Ga3InO6 (space group R-3), R-3-ordered, unlike-pair fraction 12%; PBE (remark: doubtful: it includes the strain energy of another functional's geometry); E_form -1.70 eV atom⁻¹
ZrGa2 (space group Fddd); rSCAN (remark: doubtful: it includes the strain energy of another functional's geometry); E_form -0.35 eV atom⁻¹
MoReTe4 (space group P-6m2); PW91 (remark: doubtful: it includes the strain energy of another functional's geometry); E_form -0.04 eV atom⁻¹
Sn6SiC3 (space group R3m); rev-vdW-DF2; E_form 0.42 eV atom⁻¹
TiZrI8 (space group P2); MS2 (remark: doubtful: it includes the strain energy of another functional's geometry); E_form -0.98 eV atom⁻¹
W5Hf3N8 (space group Pmm2); WC (remark: doubtful: it includes the strain energy of another functional's geometry); E_form -1.08 eV atom⁻¹
GeSi3O8 (space group C2/m); SevenNet-l3i5+D3(BJ) (machine-learned potential); E_form -2.47 eV atom⁻¹
WTaSe4 (space group P-6m2); MACE-MPA-0 (machine-learned potential) (remark: doubtful: it includes the strain energy of another functional's geometry); E_form -0.68 eV atom⁻¹
B6N5As (space group R32); LDA (remark: doubtful: it includes the strain energy of another functional's geometry); E_form -0.89 eV atom⁻¹
Ni2Pd4Fe3Si3 (space group P-3m1); PBE; E_form -0.26 eV atom⁻¹
VNbK2O6 (space group P4/mmm); PBE+U; E_form -2.50 eV atom⁻¹
scandium aluminate (space group C2/c); PW91; E_form -3.28 eV atom⁻¹
PbBi (space group P-6m2); TPSS (remark: doubtful: it includes the strain energy of another functional's geometry); E_form 0.00 eV atom⁻¹
GaInS2 (space group R3m); PBE+D3(BJ); E_form -0.64 eV atom⁻¹
PbAu2P2 (space group Cmcm); PBE; E_form -0.17 eV atom⁻¹
Ni2GdGe2 (space group I4/mmm); PBE; E_form -0.69 eV atom⁻¹
InSbSe2Te (space group R3m); LDA; E_form -0.28 eV atom⁻¹
SnSiGe2 (space group R3m); MACE-MPA-0 (machine-learned potential); E_form 0.08 eV atom⁻¹
Cu5Pt (space group R-3m); PBE; E_form 0.32 eV atom⁻¹
Pb3MgO4 (space group I4mm); LDA (remark: doubtful: it includes the strain energy of another functional's geometry); E_form -1.57 eV atom⁻¹
SnNiCoS4 (space group Cm); r²SCAN (remark: doubtful: it includes the strain energy of another functional's geometry); E_form -0.42 eV atom⁻¹
Ni3Ru2Ta2Si8 (space group R3m); MACE-MPA-0 (machine-learned potential); E_form -0.29 eV atom⁻¹
La4PbSrO8 (space group Amm2); r²SCAN (remark: doubtful: it includes the strain energy of another functional's geometry); E_form -3.12 eV atom⁻¹
CoFe3B4 (space group Pc); PET-OMat-S (machine-learned potential); E_form -0.36 eV atom⁻¹
Al2In2NSb3 (space group R3m); LDA; E_form 0.05 eV atom⁻¹
Pb8LaCa3 (space group P-4m2); r²SCAN; E_form -0.35 eV atom⁻¹
ZnGe2SiO5 (space group P3m1); rVV10; E_form -1.41 eV atom⁻¹
Zn4GeSi3As8 (space group P-4); LDA; E_form -0.16 eV atom⁻¹
In2PAs (space group P3m1), P3m1 order with 33% unlike pairs; PBE (remark: doubtful: it includes the strain energy of another functional's geometry); E_form -0.21 eV atom⁻¹
hafnium titanate (space group P21/m); PBE; E_form -3.27 eV atom⁻¹ [measured: HfTiO4 (orthorhombic alpha-PbO2 type, disordered, Pbcn): formation enthalpy = -2034 kJ/mol (powder, 298 K, oxide-melt solution calorimetry with tabulated oxide enthalpies)]
W2MoGeSi5 (space group Cm); LDA (remark: doubtful: it includes the strain energy of another functional's geometry); E_form -0.40 eV atom⁻¹
Ga3Al4As7 (space group R3m), R3m-ordered, unlike-pair fraction 43%; LDA (remark: doubtful: it includes the strain energy of another functional's geometry); E_form -0.41 eV atom⁻¹